Simulation summary

At the rev-vdW-DF2 level, WS₂ (space group P6₃/mmc, #194) shows a volume of 18.1 Å^3/atom. Experimentally, WS2 (P63/mmc) has a volume of 17.68 Å³/atom (diffraction).
According to r2SCAN meta-GGA, ordered Sn₀.₅Si₀.₅O₂ (space group C222₁, #20) has a volume of 16.1 Å^3/atom.
At the MACE-MPA-0 (machine-learned potential) level, In (space group Fm3̄m, #225) shows a volume of 27.2 Å^3/atom. When In (I4/mmm) is measured, the volume is 26.14 Å³/atom (diffraction).
According to SevenNet-l3i5 (machine-learned potential), CoAuSi₂ (space group Pmn2₁, #31) has a volume of 14.8 Å^3/atom.